DFT results

Within r²SCAN, PbCdSSe in Pmm2 is found to have a computed band gap of 1.15 eV.
Within GGA-PBEsol, trigonal CaMgTe2 in P3m1 ((0001) plane strained biaxially by +3.6%, remaining dimensions unchanged) is found to have a computed band gap of 1.98 eV.
Within PBE0@PBE, tetragonal K2MgH4 in I4/mmm (under biaxial strain of +2.4% in the (001) plane) is found to have a computed band gap of 5.19 eV.
trigonal Mg2Cd4Se3Te3 in P3m1 was studied in HSE, where its computed band gap equals 1.45 eV.
A two-dimensional crystal of BAs was studied in HSE06@PBE, where its computed band gap equals 1.19 eV.
Within RPBE, monoclinic Rh2AgCu3 in Pm is found to have a computed band gap of 0.00 eV.
Measurements on unstrained GaP0.5As0.5 (alloy, F-43m) find a band gap of 2.05 eV. Within PBEsol+D3, Ga2PAs in Pmn21 (+2% biaxial strain in the (001) plane, other dimensions held) is found to have a computed band gap of 0.75 eV.
rhombohedral GeCr2SiS6 in R3 was studied in LDA (remark: not the ground state), where its computed band gap equals 0.32 eV.
Within GGA-PBE, trigonal Ga5AlN6 in P31m (under biaxial strain of +1.5% in the (0001) plane) is found to have a computed band gap of 1.91 eV.
InBN2 in R3m was studied in GW (G0W0@PBE), where its computed band gap equals 1.62 eV.
trigonal Ge2SiC in P3m1 (under biaxial strain of +1.5% in the (0001) plane) was studied in GGA-PBE, where its computed band gap equals 0.00 eV.
rhombohedral WMo6 in R-3 (under biaxial strain of -3% in the (0001) plane) was studied in revTPSS, where its computed band gap equals 0.00 eV.
Within LDA, tetragonal Sr2SnTiO6 in I4/m (under biaxial strain of -1.5% in the (100) plane) is found to have a computed band gap of 3.16 eV.
In experiments on unstrained HfSiO4 (amorphous), the band gap is 6.0 eV. hexagonal HfSiO4 in P-6m2 (under biaxial strain of +2% in the (10-10) plane) was studied in HSEsol, where its computed band gap equals 6.26 eV.
trigonal Bi2SbS3 in P-3m1 (in the unit cell of Bi2SbSe3) was studied in WC, where its computed band gap equals 0.00 eV.
Within HSE, a two-dimensional crystal of HfSnSe2S2 (uniaxial ΔL/L0 = -1.6% along the in-plane direction orthogonal to a shortest lattice vector) is found to have a computed band gap of 0.30 eV.
H4NF in P63mc (+1% biaxial strain in the (0001) plane) was studied in HSE06@PBE, where its computed band gap equals 8.13 eV.
hexagonal WMoTe4 in P-6m2 (applied [1-100]–[0001] shear of +3.6%) was studied in HSE06@PBE, where its computed band gap equals 1.11 eV.
Within PBE0@PBE, tetragonal Ca2SnGeF8 in P4mm (in the unit cell of Sr2SnGeF8) is found to have a computed band gap of 5.81 eV.
As measured, Sr2ZnMoO6 (I4/m) at ambient pressure has a band gap of 2.7 eV (powder, diffuse reflectance). Within HSE06@PBE, cubic Sr2ZnMoO6 in Fm-3m (under 2 GPa pressure) is found to have a computed band gap of 4.10 eV.
orthorhombic ZnGa2S4 in Ama2 was studied in PBE0, where its computed band gap equals 3.41 eV.
In the lab, Al2SiO5 (Pnma) shows a band gap of 9.1 eV (single crystal, XPS valence edge plus core-level electron energy loss onset). Al2SiO5 in C2/c was studied in HSE06@PBE, where its computed band gap equals 7.94 eV.
Within HSE06@PBE, tetragonal BaPbHf2O6 in P4/mmm is found to have a computed band gap of 4.89 eV.
Within RPBE, trigonal TaMoS2Te2 in P3m1 (under biaxial strain of +0.8% in the (0001) plane) is found to have a computed band gap of 0.00 eV.